Formula  Symmetry  Functional  Remark  Result  observed
triclinic ZnCsBP₂O₈  P-1  DFT-r2SCAN  -  per-atom electron population of the occupied P(3p) states 1.1; DOS-weighted average of E − E_VBM over occupied P 3p states -5.28 eV; per-atom electron population of the occupied O(2p) states 5.1; DOS-weighted average of E − E_VBM over occupied O 2p states -2.86 eV  -
CaHAsO4·2H2O  Cc  r2SCAN+rVV10  -  per-atom electron population of the occupied O(2p) states 5.0; DOS-weighted average of E − E_VBM over occupied O 2p states -2.31 eV  -
monoclinic FeBaN₂  C2/c  DFT-r2SCAN  -  E_f -0.5 eV/atom  -
orthorhombic IrRhRuW  Pmmm  DFT-r2SCAN  -  average W Bader charge 1.15 e; average Ru Bader charge -0.11 e; average Rh Bader charge -0.34 e; average Ir Bader charge -0.70 e  -
La8CoIrPt2  P2/m  DFT-r2SCAN  -  per-atom electron population of the occupied La(5d) states 2.1; occupied La 5d band centre relative to EF -1.84 eV; per-atom electron population of the occupied La(4f) states 0.2; occupied La 4f band centre relative to EF -2.10 eV; per-atom electron population of the occupied Co(3d) states 7.9; occupied Co 3d band centre relative to EF -1.75 eV  -
CsUCl5  C2/c  r2SCAN+U shifted to the HSE06 gap  -  n(589 nm) at 14° from c 1.69; refractive index at 589 nm in a direction 39° from the a axis 1.74; refractive index along the b axis at 589 nm 1.75  -
Mg3Zn11  Immm  DFT-r2SCAN  -  interband part of Im ε(ω) at a photon energy of 3 eV 9.8; interband part of Im ε(ω) at a photon energy of 5 eV 1.8  -
tetragonal CuIrHf₂  P4/mmm  DFT-r2SCAN  -  average Hf Bader charge 1.57 e; average Ir Bader charge -2.17 e; average Cu Bader charge -0.97 e  -
orthorhombic VFeCs₂S₄  Fddd  r2SCAN+rVV10  -  per-atom electron population of the occupied S(3p) states 4.8; DOS-weighted average of E − E_VBM over occupied S 3p states -2.83 eV  -
trigonal PdBaSbO₆  P312  DFT-r2SCAN  metallic, and in good metals electrons carry most of the heat  B/G ratio 4.05; P-wave velocity VP 4.77 km s⁻¹; shear-wave speed cs 2.06 km s⁻¹; mean acoustic wave velocity 2.32 km s⁻¹; Debye temperature 277 K; minimum lattice thermal conductivity κ_min 0.79 W/(m K)  -
La  Im-3m  DFT-r2SCAN  -  volume 38 A^3/atom  La (Fm-3m): volume = 37.30 Å³/atom (diffraction)
monoclinic C₆H₁₈Cl₄MnN₂  P2₁/c  r2SCAN+rVV10 shifted to the HSE06 gap  -  long-wavelength refractive index 1.58; electronic dielectric constant 2.50; real refractive index (589 nm) 1.60; zero-frequency electronic birefringence Δn(0) 0.022; birefringence (λ = 589 nm) 0.024; Abbe no. 55  -
triclinic C₁₉H₁₈ClNO  P-1  r2SCAN+rVV10  -  minimum hydrogen–oxygen bond distance d_min 0.98 Å; minimum hydrogen–nitrogen bond distance d_min 1.04 Å; minimum carbon–hydrogen bond distance d_min 1.08 Å; nearest-neighbour C–C distance 1.38 Å; minimum carbon–oxygen bond distance d_min 1.41 Å; minimum hydrogen–chlorine bond distance d_min 2.08 Å  -
SrRh3Al2  P6/mmm  DFT-r2SCAN  -  partial DOS of Sr 4d states at EF per eV and Sr atom 0.22; partial DOS of Rh 4d states at EF per eV and Rh atom 0.46; partial DOS of Al 3p states at EF per eV and Al atom 0.29  -
NiAs-type iron monoantimonide  P6₃/mmc  DFT-r2SCAN  -  electric field gradient (EFG) Vzz at iron nuclei -3.15 ×10²¹ V/m²; iron electric field gradient (EFG) asymmetry parameter 0.17; electric field gradient (EFG) Vzz at antimony nuclei 10.3 ×10²¹ V/m²; antimony electric field gradient (EFG) asymmetry parameter 0.54; Sb quadrupolar coupling magnitude 135 MHz; highest Sb NQR frequency 38.5 MHz  -
orthorhombic AgSr₂N  Cmcm  DFT-r2SCAN  -  L* value 74; CIELAB a* (+ red, − green) -1; CIELAB b* 5; colour coordinate C* (CIELAB) 5  -
C7H8Br2  P-1  r2SCAN+rVV10  -  conduction-band density-of-states effective mass 4.8 m₀; effective density of states in the conduction band at 300 K 2.6e+20 per cm³; spacing of the two lowest CBs 0.00 eV; effective mass (holes) 2.8 m₀; valence band DOS mass 3.1 m₀; effective density of states for holes at T = 300 K 1.4e+20 per cm³  -
V2Pd4Au3  C2/m  DFT-r2SCAN  -  nearest-neighbour Pd–Pd distance 2.73 Å; minimum vanadium–palladium bond distance d_min 2.73 Å; minimum palladium–gold bond distance d_min 2.78 Å  -
hexagonal AuSc₄SiC₂  P-6m2  DFT-r2SCAN  -  minimum scandium–carbon bond distance d_min 2.25 Å; minimum scandium–silicon bond distance d_min 2.88 Å; minimum scandium–gold bond distance d_min 2.92 Å  -
rhombohedral In₃Au₃Sb  R-3  DFT-r2SCAN  -  Sb quadrupolar coupling magnitude 185 MHz; highest Sb NQR frequency 55.6 MHz  -
orthorhombic GaCa  Pnma  DFT-r2SCAN  -  volume-normalized absorption cross section of a small nanosphere in water (400–700 nm) 26 μm²/μm³; volume-normalized absorption cross section of a small nanosphere in water (700–1350 nm) 7.0 μm²/μm³  -
Ba4PAt3  Cmmm  DFT-HSE06  -  computed band gap with SOC 0.00 eV  -
SmTbO2Te  I4mm  DFT-r2SCAN  -  ΔE(VB1–VB2) 1.22 eV  -
orthorhombic InPdCa  Pnma  DFT-r2SCAN  -  per-atom electron population of the occupied Pd(4d) states 9.5; occupied Pd 4d band centre relative to EF -3.03 eV; per-atom electron population of the occupied In(5s) states 1.4; occupied In 5s band centre relative to EF -5.57 eV; per-atom electron population of the occupied In(5p) states 2.5; occupied In 5p band centre relative to EF -2.32 eV  -
monoclinic Mg₂UO₁₀P₂  C2/m  DFT-r2SCAN  -  mh* (5° from c) 2.2 m₀; hole eff. mass (b direction) 4.4 m₀; valence-band hole effective mass at an angle of 5° to the reciprocal axis a* 9.8 m₀  -
PdRh5Te8  F-43m  DFT-r2SCAN  -  electric field gradient (EFG) Vzz at palladium nuclei 0.00 ×10²¹ V/m²  -
hexagonal FeNiLa₃S₇  P6₃  DFT-r2SCAN  -  conduction-band density-of-states effective mass 11 m₀; effective density of states in the conduction band at 300 K 9.4e+20 per cm³; ΔE to next CB (same spin) 0.00 eV; effective mass (holes) 2.7 m₀; valence band DOS mass 4.2 m₀; effective density of states for holes at T = 300 K 2.2e+20 per cm³  -
Sc2NbRu5B2  P4/mbm  DFT-r2SCAN  -  interband part of Im ε(ω) at a photon energy of 3 eV 27; interband part of Im ε(ω) at a photon energy of 5 eV 13  -
Zr6Rh2N  C2/m  DFT-r2SCAN  -  bare Drude plasma energy 2.98 eV; minimum unscreened ħω_p over polarizations 2.64 eV; lowest volume plasmon energy Ep 14.21 eV; plasmonic quality factor −ε1/ε2 at 633 nm 0.14; solar absorptance at zero transmittance 41 %; visible light transmittance of a 10 nm film 23 %  -
MgPd2In  Fm-3m  DFT-r2SCAN  -  interband part of Im ε(ω) at a photon energy of 0.5 eV 8.8; interband part of Im ε(ω) at a photon energy of 0.75 eV 2.9; interband part of Im ε(ω) at a photon energy of 1 eV 1.5; interband part of Im ε(ω) at a photon energy of 1.25 eV 1.0; interband part of Im ε(ω) at a photon energy of 1.5 eV 0.92; interband part of Im ε(ω) at a photon energy of 2 eV 2.9  -
monoclinic Bi₂TlRb₃Se₆  C2/m  r2SCAN+rVV10  -  volume 31 A^3/atom  -
trigonal CeAgTlBr₆  P-31c  r2SCAN+rVV10  -  ΔE(VB1–VB2) 0.09 eV  -